First-principles data

| formula | space group | case | functional | remark | result | measured |
|---|---|---|---|---|---|---|
| Cu<sub>2</sub>MnAs | I4<sub>1</sub>/amd | - | PBE | - | calculated lowest unoccupied minus highest occupied band energy on the Brillouin-zone sampling grid (can exceed the band gap, 0 if smaller than 0.1 eV) 0.00 eV | - |
| titanium dioxide-II | Pbcn | under biaxial strain of -1.5% in the (010) plane | GFN1-xTB (tight binding) | - | harmonic average of the effective mass of holes over crystal directions 1.182 m_e; strain energy 3.747 meV/atom; average in-plane stress (tensile positive) -4.463 GPa | unstrained TiO2 (anatase, I41/amd): hole mass = 0.8 m_e (298 K) |
| PbSiGe<sub>2</sub> | P-4m2 | +0.5% axial strain in the [110] direction | AM05 | - | strain energy 0.119 meV/atom; axial stress under uniaxial loading (tensile positive) 0.307 GPa | - |
| W2TaSi6 | Fmmm | - | PBE | - | enthalpy of formation -0.35 eV atom⁻¹ | - |
| VTaSe<sub>5</sub> | I4mm | at p = 2 GPa | r2SCAN | - | D(E) averaged from about 0.2 eV below to about 0.2 eV above E<sub>F</sub> 0.462 states/eV per atom; spin polarization ratio near the Fermi energy 59.42 % | - |
| SrCaHfIrO6 | I-4 | - | PBE | - | calculated electronic band gap 0.00 eV | - |
| NiMo<sub>2</sub>TiSi<sub>4</sub> | Pm | - | SevenNet-0 (machine-learned potential) | doubtful: it relaxed to a cell whose proportions differ from the given one's by over 8% | bulk modulus 176 GPa | - |
| Cu<sub>4</sub>PtY | F-43m | - | PET-OMat-S (machine-learned potential) | - | bulk modulus 126 GPa | - |
| Ba2SrCaTi4O12 | I4/mmm | -1% biaxial strain in the (110) plane | LDA | - | mean atomic volume 11.6 Å3/atom | - |
| Nb<sub>2</sub>LiO<sub>5</sub> | Cmmm | +2.25% axial strain in the [010] direction | r2SCAN | - | D(E) averaged from about 0.2 eV below to about 0.2 eV above E<sub>F</sub> 0.228 states/eV per atom; strain energy 4.915 meV/atom; axial stress under uniaxial loading (tensile positive) 5.442 GPa | - |
| MoCrN<sub>2</sub> | Pmm2 | - | SevenNet-0 (machine-learned potential) | - | mean atomic volume 9.4 Å3/atom | - |
| FeBiSc<sub>2</sub>O<sub>6</sub> | Cm | under biaxial strain of -1% in the (001) plane | PBE+U | - | maximum site-projected spin moment 3.749 Bohr magnetons | - |
| LiCAF (LiCaAlF<sub>6</sub>) | P312 | - | PBEsol | - | density ρ 2.992 g/cm³; avg. NN distance r<sub>NN</sub> 1.888 Å | LiCaAlF6 (trigonal, P-31c): density = 2.99 g/cm³ (300 K) |
| Sn3C2Ge | P3m1 | at 12 GPa | PBEsol | - | volume strain ε<sub>V</sub> -10.97 % | - |
| hexagonal diamond Si | P63/mmc | +3.6% biaxial strain in the (0001) plane | SCC-DFTB (tight binding) | - | calculated minimum direct energy gap 0.670 eV | unstrained Si (phase not stated): smallest direct gap = 3.4 eV (4.2 K, at the Γ point) |
| ZrSnBa<sub>2</sub>O<sub>6</sub> | P4/mmm | - | PBEsol | - | mean atomic volume 14.3 Å3/atom | - |
| ordered Sn<sub>1.5</sub>Si<sub>1.5</sub>N<sub>4</sub> | Pm | +2.4% biaxial strain in (010), no Poisson relaxation | LDA | - | electron band mass 0.29 m_e | - |
| AuCd3 | Pm-3m | - | PBEsol | - | lattice parameter along the a axis 4.249 Å; density ρ 11.56 g/cm³; avg. NN distance r<sub>NN</sub> 3.005 Å; shortest Cd–X distance (X in the first shell) 3.005 Å; maximum first-shell bond length around cadmium 3.005 Å | AuCd3 (Cu3P type, P63cm): density = 10.88 g/cm³ (X-ray density, X-ray diffraction) |
| wurtzite gallium nitride | - | under biaxial strain of +3% in the (11-20) plane | PBE+D3(BJ) | - | mean atomic volume 12.0 Å3/atom | unstrained GaN (P63mc): volume = 11.52 Å³/atom (diffraction) |
| Ge5Si9 | R3m | - | PBEsol | - | harmonic average of the effective mass of holes over crystal directions 0.145 m_e | - |
| In2AlAsSb2 | Imm2 | +2.4% biaxial strain in the (100) plane | PBE+D4 | - | strain energy 10.28 meV/atom; average in-plane stress (tensile positive) 2.212 GPa | - |
| Ga4AsP3 | P-43m | -1.2% uniaxial strain along [110] | GLLB-SC | - | calculated electronic band gap 2.01 eV | GaP0.75As0.25 (alloy, F-43m): band gap = 2.12 eV (300 K, indirect, single-crystal epitaxial film, optical measurement) |
| ZnMg<sub>5</sub>SSe<sub>5</sub> | Pm | - | PET-OMat-S (machine-learned potential) | - | enthalpy of formation -1.17 eV atom⁻¹ | - |
| Sn<sub>2</sub>WNbS<sub>8</sub> | Pmm2 | - | PBE+D3(BJ) | - | D(E) averaged from about 0.4 eV below to about 0.4 eV above E<sub>F</sub> 0.390 states/eV per atom | - |
| AuIrLa<sub>2</sub>Si<sub>2</sub> | Imm2 | -1.5% axial strain in the [100] direction | optB88-vdW | - | D(E) averaged from about 0.2 eV below to about 0.2 eV above E<sub>F</sub> 0.663 states/eV per atom | - |
| Mn<sub>2</sub>Sb<sub>2</sub>Te<sub>5</sub> | P-3m1 | [1-100], [0001] shear strain component = +1.5% | rev-vdW-DF2 | - | D(E) averaged from about 0.2 eV below to about 0.2 eV above E<sub>F</sub> 0.279 states/eV per atom; spin polarization ratio near the Fermi energy 12.50 %; maximum site-projected spin moment 4.127 Bohr magnetons; strain energy 0.515 meV/atom; shearing stress (τ) 0.385 GPa | - |
| GaAlN2 | P4/mmm | - | PW91 | - | calculated electronic band gap 0.83 eV | - |
| cubic zirconia | - | - | PBE | - | calculated electronic band gap 3.40 eV | band gap = 5.8 eV (cubic fluorite, indirect) |
| Ti<sub>2</sub>ZrHfO<sub>8</sub> | C2/m | - | PBEsol | doubtful | electron band mass 0.92 m_e | - |
| NiMoSi | F-43m | in the TaNiSi lattice | MACE-MPA-0 (machine-learned potential) | - | wavenumber of the lowest-lying optical phonon at the Brillouin zone centre (negative if imaginary) 158.8 1/cm | - |
| W<sub>3</sub>Ti | P2/m | +0.75% axial strain in the [001] direction | LDA | - | calculated electronic band gap 0.00 eV | - |
| Al<sub>4</sub>Ga<sub>4</sub>CoGd<sub>2</sub> | P4/mmm | - | MACE-MPA-0 (machine-learned potential) | without LO-TO splitting | highest optical phonon frequency at Γ 254 1/cm | - |